[DFT (r2SCAN)] monoclinic NaK2H2F [Cm], (001) plane strained biaxially by -2.4%: calculated bandgap = 3.92 eV
[optB86b-vdW] tetragonal WFr2OCl5 [I4mm], (001) plane strained biaxially by +2% (remark: doubtful: the average over energy may be far from the value at the Fermi level itself, and can even change the other way): electronic density of states near the Fermi level (within about 0.2 eV) = 0.537 states/eV per atom
[MACE-MPA-0 (machine-learned potential)] rhombohedral InPd2Sr [R-3m]: polycrystalline shear modulus in the Voigt-Reuss-Hill approximation = 23.38 GPa, Hill Young's modulus E_H = 59.86 GPa, C11 = 106.2 GPa, C12 = 44.90 GPa, C13 = 20.35 GPa, C33 = 55.73 GPa
[hybrid DFT (HSE06)] orthorhombic TaCa2CsO5 [Immm]: bulk modulus = 114 GPa
[rVV10] rhombohedral GeAs2Te4 [R-3m], -3.6% axial strain in the [1-100] direction: strain energy per atom = 7.875 meV atom⁻¹, uniaxial tensile stress (negative in compression) = -2.380 GPa
[SCAN+rVV10] ilmenite-type ZnSiO3 [R-3]: ΔH_f = -2.47 eV atom⁻¹; vs observed: ZnSiO3 (phase not stated): formation enthalpy = -1260 kJ/mol (298 K)
[DFT (PBEsol)] tetragonal PbSrSe2 [P4/mmm]: CBM effective mass = 0.13 m₀
[MACE-MPA-0 (machine-learned potential)] monoclinic CoFeMn2As8 [C2/m]: polycrystalline shear modulus in the Voigt-Reuss-Hill approximation = 83.13 GPa, Hill Young's modulus E_H = 199.6 GPa, highest Gamma-point phonon wavenumber of the calculated cell = 261.2 cm^-1, excess enthalpy over a mechanical mixture of P2/m MnFeAs4 and P2/m MnCoAs4 = -0.080 meV atom⁻¹, ν_H = 0.201, polycrystalline longitudinal sound velocity = 5.524 km s⁻¹
[vdW-DF-cx] trigonal ordered In0.25Ga0.75N [P3m1]: calculated bandgap = 0.65 eV; vs observed: In0.25Ga0.75N (alloy, wurtzite, P63mc): band gap = 2.71 eV (film, spectroscopic ellipsometry)
[DFT (PBEsol)] TaAlCo4 [F-43m]: bulk modulus = 249 GPa
[rVV10] monoclinic LiH3SO [C2/m] (remark: doubtful): reciprocal of the direction-averaged inverse hole effective mass = 1.718 m₀
[PET-OMat-S (machine-learned potential)] MgNi2Ga [P63/mmc]: ΔH_f = -0.30 eV atom⁻¹